First-principles data

[HSE06 hybrid DFT] alpha-Si3N4 (P31c, trigonal), In on the Si site (site 2 of 2), 1 in 12 (remark: doubtful: the k-mesh, or the interpolation on it, may be too coarse): theoretical maximum gap around the Fermi energy = 4.512 eV, theoretical energy gap between occupied and unoccupied states = 0.000 eV [observed: undoped Si3N4 (P31c): optical gap = 5.6 eV (powder, diffuse reflectance edge)]
[DFT (PBEsol)] SrPbTeO6 (P312), neutral H interstitial, 27-atom cell: theoretical maximum gap around the Fermi energy = 1.514 eV, theoretical energy gap between occupied and unoccupied states = 0.000 eV
[WC] CsAgCl2 (P4/nmm), neutral Ag vacancy, 32-atom cell: theoretical maximum gap around the Fermi energy = 2.500 eV, theoretical energy gap between occupied and unoccupied states = 0.000 eV [observed: CsAgCl2 (Cmcm): optical gap = 4.38 eV (powder, indirect, microcrystals grown with NaCl additive (Na/Ag = 0.5), Tauc plot)]
[HSE06 hybrid DFT] cubic NaAg3TiSe4 (P-43m, cubic): theoretical maximum gap around the Fermi energy = 2.187 eV, theoretical energy gap between occupied and unoccupied states = 2.187 eV